DFT results

Compound	Space group	Case	experiment	Functional	Remark	Result
cubic lead hafnium oxide	Pm$\bar{3}$m, no. 221	8 GPa	PbHfO3 (perovskite, Pbam) at ambient pressure: band gap = 3.4 eV (optical measurement)	HSE06@PBE	-	computed smallest direct gap 3.524 eV
Heusler TiCo2Sn	Fm-3m	-	-	DFT (r2SCAN)	-	bulk modulus 172 GPa
yttrium monoaluminate	Cm, no. 8	-	YAlO3 (orthorhombic, Pnma): density = 5.35 g/cm³ (single crystal, undoped)	DFT (PBEsol)	-	density 4.389 g/cm³; mean distance to the nearest neighbour 1.889 Å; lattice constant a 11.99 Å; lattice constant b 3.444 Å; lattice constant c 7.025 Å; β of the conventional cell 121.2 °
Si$_7$C$_6$Ge	R3m, no. 160	6 GPa	-	GFN1-xTB (tight binding)	-	density of states within about 0.4 eV of the Fermi level 0.177 states/eV per atom
Mg$_2$CdSn$_5$Se$_8$	Pm, no. 6	+2.4% (001) biaxial strain	-	rev-vdW-DF2	-	lattice constant a 10.22 Å; lattice constant b 4.235 Å; lattice constant c 11.20 Å; density 5.022 g/cm³; mean distance to the nearest neighbour 2.698 Å; shortest distance from Cd to its first shell of neighbours 2.606 Å
SiC	R3m	-	-	DFT (PBE)	-	density of states within about 0.2 eV of the Fermi level 0.220 states/eV per atom
Zr$_3$MoSi$_4$	Pm, no. 6	lattice fixed to that of Ti$_3$MoSi$_4$	-	DFT (PBE)	-	mean distance to the nearest neighbour 2.466 Å; mean distance from the Zr site to its 7 nearest neighbours 2.632 Å
PdNiAg2	Pmmm	+0.8% biaxial strain in the (010) plane	-	RPBE	-	largest spin moment on one atom 0.455 μB; energy relative to the unstrained cell 0.543 meV/atom; mean in-plane stress, positive in tension 0.642 GPa
BaAl$_2$ZrO$_6$	P4/mmm, no. 123	-	-	SevenNet-0 (machine-learned potential)	-	formation energy -2.87 eV per atom
PdAuSn$_8$	C222, no. 21	[010] axis strained uniaxially by +1.6%	-	vdW-DF-C09	doubtful	density of states within about 0.2 eV of the Fermi level 0.421 states/eV per atom
TiNbO$_4$	I$\bar{4}$m2, no. 119	+2.25% [100]/[001] shear strain	-	DFT (PBE)	-	magnetic moment 0.10 μB per atom
double perovskite Sr$_2$IrCoO$_6$	I4/m, no. 87	-	-	revTPSS	doubtful: it includes the strain energy of another functional's geometry	formation energy -1.69 eV per atom
SnGe2Te3	P-3m1	-2% biaxial strain in the (0001) plane	-	DFT (PBEsol)	-	strain normal to the (0001) plane 2.020 %
Sc$_4$AlN$_5$	Immm, no. 71	-	-	DFT (PBEsol)	-	formation energy -1.86 eV per atom
α-manganous sulfate	-	moments aligned ferromagnetically	MnSO4 (Cmcm): formation enthalpy = -254.6 kcal/mol (298 K, evaluated from literature data)	DFT (PBEsol)	-	formation energy -1.50 eV per atom
MoNbTe$_4$	P$\bar{6}$m2, no. 187	-	-	rev-vdW-DF2	-	computed band gap 0.00 eV
In3GaSe2S2	P3m1	+1.5% biaxial strain in the (0001) plane	-	PBE+D3(BJ)	-	strain normal to the (0001) plane -1.011 %
HfZrTi2O8	Pm	-1.5% uniaxial strain along [010]	-	DFT (PBEsol)	-	longest distance from O to its first shell of neighbours 2.251 Å; mean transverse strain 0.375 %
Fe$_4$Co$_3$Pt	Cmmm, no. 65	[010] axis strained uniaxially by -2%	-	DFT (PBE)	-	density of states within about 0.2 eV of the Fermi level 0.982 states/eV per atom; spin polarisation near the Fermi level -69.62 %; largest spin moment on one atom 2.815 μB; energy relative to the unstrained cell 1.021 meV/atom; uniaxial stress, positive in tension -1.560 GPa
Sc$_2$In$_3$BN$_6$	Cm, no. 8	-	-	DFT (PBE)	-	mean distance from the In site to its 4 nearest neighbours 2.188 Å
Sn$_3$GeO$_8$	C2/m, no. 12	+3% (001) biaxial strain	-	DFT (PBE)	-	computed band gap 0.48 eV
thallium lead triiodide	Pm$\bar{3}$m, no. 221	2 GPa	-	MS2	without LO-TO splitting	highest zone-center phonon 116 cm⁻¹
Mn2Sb	P4/nmm	spins alternating (110) planes	Mn2Sb (P4/nmm): ordered moment = 2.13 μB (single crystal, for Mn, single-crystal neutron diffraction extrapolated to 0 K)	DFT (PBEsol)	-	density of states within about 0.2 eV of the Fermi level 0.833 states/eV per atom; spin polarisation near the Fermi level 18.74 %; largest spin moment on one atom 3.055 μB; energy relative to the ferromagnetic start -127.4 meV per Mn atom
Hf4ZrN5	R-3m	-	-	PET-MAD-S 1.6 (machine-learned potential)	-	lowest optical phonon at the zone centre (negative if imaginary) 79.34 cm⁻¹
InAl$_3$O$_6$	Pm, no. 6	-	-	DFT (r2SCAN)	-	electron effective mass 0.38 electron masses
nickel hexathiohypodiphosphate	-	free-standing 2D crystal	-	WC	not the ground state	work function 5.17 eV
germanium monophosphide	-	free-standing 2D crystal, ε$_{biax}$ = +0.75% in plane	-	WC	-	ionization energy 5.67 eV
Pd4SiGe3	Pm	-	-	rSCAN	doubtful: it includes the strain energy of another functional's geometry	formation energy -0.44 eV per atom
cubic strontium titanium trioxide	Pm$\bar{3}$m, no. 221	[111] axis strained uniaxially by +1.6%	unstrained SrTiO3 (cubic perovskite, Pm-3m): highest zone-centre phonon = 546 cm⁻¹ (earlier experimental reports)	DFT (PBEsol)	without LO-TO splitting	highest zone-center phonon 535 cm⁻¹
karrooite (magnesium dititanate)	Cmcm, no. 63	-	a = 3.745, b = 9.749, c = 9.991 Å (powder XRD, on the paper's own axes), density = 3.58 g/cm³	DFT (PBEsol)	-	lattice constant a 3.728 Å; lattice constant b 9.715 Å; lattice constant c 9.991 Å; density 3.672 g/cm³; mean distance to the nearest neighbour 1.887 Å
BaSrRu$_2$O$_6$	Fm$\bar{3}$m, no. 225	-1% (111) biaxial strain	-	DFT (PBEsol)	-	density of states within about 0.2 eV of the Fermi level 0.548 states/eV per atom; spin polarisation near the Fermi level 7.23 %; largest spin moment on one atom 0.787 μB; energy relative to the unstrained cell 2.725 meV/atom; mean in-plane stress, positive in tension -3.148 GPa
Zr$_2$InB	P6$_3$/mmc, no. 194	+1.5% [11$\bar{2}$0]/[1$\bar{1}$00] shear strain	-	DFT (r2SCAN)	-	mean distance to the nearest neighbour 2.586 Å; shortest distance from B to its first shell of neighbours 2.373 Å; longest distance from B to its first shell of neighbours 2.387 Å